Computed values

Formula  Space group  Theory  Result  measured
SrMn2O4  Pmmn  HSE06  theoretical minimum direct energy gap 3.57 eV  -
MnP-type NiSi  -  r2SCAN  ωp 5.43 eV; RMS Fermi velocity 7.45 ×10⁵ m/s; ρλ 12.8 ×10⁻¹⁶ Ω m²; minimum plasma frequency 5.06 eV; ħω_p (max) 5.71 eV; ρ × λ (best axis) 10.9 ×10⁻¹⁶ Ω m²  plasma energy 3.8 eV (Drude fit to optical constants)
FeP3  Im-3  r2SCAN  free-carrier plasma energy without interband screening 1.74 eV; lowest plasmon energy ħω_pl 21.67 eV; αs (opaque sample) 59 %; T_lum (film thickness 10 nm) 35 %; avg. Im ε_inter for λ from 800 to 2500 nm 14  -
CoIrZnAl  F-43m  r2SCAN  ωp 5.11 eV; RMS Fermi velocity 7.49 ×10⁵ m/s; ρλ 14.3 ×10⁻¹⁶ Ω m²  -